forsterite (Mg2SiO4) (Pnma) / hybrid DFT (HSE06) (remark: without LO-TO splitting) / highest zone-center phonon frequency: 990 cm⁻¹ [measured: highest zone-centre phonon 975 cm⁻¹ (293 K, polarized Raman spectroscopy)]
CdIn4Sb4S (R3m) / DFT (r2SCAN) / shear modulus: 21 GPa / Young's modulus: 55 GPa
BaPd2SnAs (P21/m) / phonons alone in r2SCAN, at 300 K / mean free path of electrons at 300 K in r2SCAN: 4.7 nm
Ga2BiAs (I-42d) / DFT (r2SCAN) / shear modulus: 35 GPa / Young's modulus: 86 GPa
Hf2Sb3Te (Pnnm) / r2SCAN+rVV10 / density: 9.63 g/cm³ / energy above competing phases: 115 meV/atom / cohesive energy: 4.56 eV/atom / states at Fermi level: 0.28 per eV per atom
C40 TiSi2 (P6222), (10-10) surface / DFT (r2SCAN) / work function: 3.82 eV [measured: TiSi2 (Fddd): work function 4 eV (approximate mid-value of reported values)]
SrRu2 (Fd-3m), start: PBEsol / G0W0@PBEsol / lifetime of electrons at 2 eV by G0W0 from PBEsol: 3.5 fs / inelastic mean free path of electrons at 2 eV by G0W0 from PBEsol: 1.3 nm / lifetime of holes at 2 eV by G0W0 from PBEsol: 1.8 fs / inelastic mean free path of holes at 2 eV by G0W0 from PBEsol: 0.5 nm / inelastic mean free path of electrons at 5 eV by G0W0 from PBEsol: 0.7 nm
Cd6GeO8 (Fm-3m) / DFT (r2SCAN) / shear modulus: 52 GPa / Young's modulus: 139 GPa
NaBa2ReO6 (I4/m), temperature: 300 / DFT (r2SCAN) / lattice thermal conductivity in its best direction at 300 K by the Boltzmann equation in r2SCAN: 1.32 W/(m K) / mean lattice thermal conductivity with one isotope of each element at 300 K by the Boltzmann equation in r2SCAN: 1.28 W/(m K) / share of the heat-carrying phonons' scattering that is by four-phonon collisions at 300 K by the Boltzmann equation in r2SCAN: 29.9 % / free path beyond which half of the heat is carried at 300 K by the Boltzmann equation in r2SCAN: 3.3 nm / lattice thermal conductivity along a at 300 K by the Boltzmann equation in r2SCAN: 1.32 W/(m K) / lattice thermal conductivity along b at 300 K by the Boltzmann equation in r2SCAN: 1.32 W/(m K)
SrRhBi (P21/c) / DFT (r2SCAN) / formation energy: -0.64 eV per atom
L12 TaRh3 (Pm-3m) / r2SCAN, at 300 K with vibrations / volume at 300 K with vibrations by r2SCAN: 14.53 Å³ per atom [measured: volume 14.38 Å³/atom (diffraction)]
NaCl-type SrTe / DFT (r2SCAN) / net magnetic moment: 0.00 μB per atom
Nb3C2 (Fddd) / DFT (r2SCAN) / formation energy: -0.63 eV per atom
Mg2Ni3O8 (R-3m), temperature: 300 / Boltzmann equation in r2SCAN+U / mean lattice thermal conductivity in r2SCAN+U at 300 K: 33.65 W/(m K) / lattice thermal conductivity in its worst direction at 300 K by the Boltzmann equation in r2SCAN+U: 12.21 W/(m K) / ratio of the best direction's lattice thermal conductivity to the worst's at 300 K by the Boltzmann equation in r2SCAN+U: 3.63 / mean width of the phonons, as a share of their frequency, at 300 K by the Boltzmann equation in r2SCAN+U: 0.54 % / share of the lattice thermal conductivity that is tunnelling between modes at 300 K by the Boltzmann equation in r2SCAN+U: 0.81 %
FePd4 (I4/m) / DFT (r2SCAN) / shear modulus: 54 GPa / Young's modulus: 147 GPa
Na2SrGeSe4 (I-42m) / r2SCAN+rVV10 / net magnetic moment: 0.00 μB per atom